DFT-r2SCAN run on O4Ti3 in Cmcm, #63 finished: volume = 9.8 Å^3/atom
DFT-r2SCAN run on CsKTl2Cl4 in I4/mmm finished: volume = 30.0 Å^3/atom
DFT-PBE run on trirutile Li2CrF6 in P42/mnm finished: volume = 10.8 Å^3/atom; vs experiment: Li2CrF6 (P21/c): volume 10.38 Å³/atom (diffraction)
DFT-PBE run on Os3W in P6_3/mmc, #194 finished: volume = 14.7 Å^3/atom
r²SCAN+rVV10 run on beryllium difluoride in I4/mcm, #140 finished: volume = 10.9 Å^3/atom; vs experiment: BeF2 (P6222): volume 12.43 Å³/atom (diffraction)
r²SCANh run on Pb2AlSbO6 in Fm-3m finished: volume = 11.9 Å^3/atom
r²SCAN+D4 run on AsH5Si in Cmc2_1, #36 finished: volume = 14.9 Å^3/atom
DFT-r2SCAN run on Ba2Pd6Zn11 in R-3m finished: volume = 17.1 Å^3/atom